We ran a Pourbaix diagram (r²SCAN, with tabulated energies of ions and oxides) on TiWC₂ in P6₃/mmc, no. 194 (pH: 1) and found that its aqueous decomposition free energy ΔG_pbx at 0.3 V and pH 1 is 1.68 eV atom⁻¹, its dissolved plus gaseous atom fraction on an O- and H-free basis (pH = 1, E = 0.3 V) is 75 % and its PBR based on oxygen-containing solid products (pH 1, 0.3 V) is 1.3.